Computed values

ordered Ba0.5Sr0.5ZrO3 (P4/mmm), -4.5% biaxial strain in (001), no Poisson relaxation
functional: SevenNet-0 (machine-learned potential)
energy relative to the unstrained cell: 84.92 meV/atom
mean in-plane stress, positive in tension: -22.51 GPa

BaMn2As2 (I4/mmm), no spin
functional: rSCAN
density of states within about 0.4 eV of the Fermi level: 1.179 states/eV per atom

Hf2CN (R-3m), -1% biaxial strain in the (0001) plane
functional: MACE-MPA-0 (machine-learned potential)
volume: 11.8 Å³ per atom

Ag1 Cu1 (P3m1)
functional: r2SCAN
density of states within about 0.2 eV of the Fermi level: 0.273 states/eV per atom
mean Fermi velocity: 11.87 10⁵ m/s

Cs2LiLaCl6 (P4/mmm)
functional: TPSS
remark: doubtful
hole mass (harmonic mean over directions): 4.275 m_e

ordered Mg0.375Cd0.625Te (Pm)
functional: PBE
volume: 35.6 Å³ per atom

CuGaTi2Se6 (P4/mmm)
functional: r2SCAN
remark: doubtful
density of states at the Fermi level: 0.363 states/eV per atom

H1 Li1 Nb1 O6 Ta1 (R3)
functional: HSE06@PBE
calculated smallest direct gap: 5.168 eV

C3 Ta1 Ti2 (P-3m1)
functional: MS2
density of states within about 0.2 eV of the Fermi level: 0.237 states/eV per atom

ordered SnS0.5Se1.5 (P-3m1), +1% [1-100] uniaxial strain
functional: PBE+D3(BJ)
mean electron effective mass: 0.30 electron masses

Bi1 Sb1 Te3 (P2_1/m), (001) plane strained biaxially by +1%
functional: LDA
volume: 32.6 Å³ per atom

ordered Sn0.25Ge0.25Si0.5O2 (P1), +0.75% [001] uniaxial strain
functional: PBE
mean electron effective mass: 0.73 electron masses

C5 Hf2 Nb2 Ti1 (I4mm), at 8 GPa
functional: PBE
density of states within about 0.2 eV of the Fermi level: 0.272 states/eV per atom

Nb1 O4 Y1 (P2_1/c), (100) plane strained biaxially by -0.5%
functional: HSE06@PBE
calculated smallest direct gap: 4.143 eV
measured: unstrained Nb1 O4 Y1 (C2/c): band gap 4.1 eV (powder, absorption edge and luminescence excitation)

O5 Ta2 (Cmmm), initial structure: P2/m
functional: PBE
volume: 13.8 Å³ per atom
measured: O5 Ta2 (Pmmm): volume 12.73 Å³/atom (diffraction)

CoZnGe4 (I4/mcm)
functional: PBE
volume: 16.3 Å³ per atom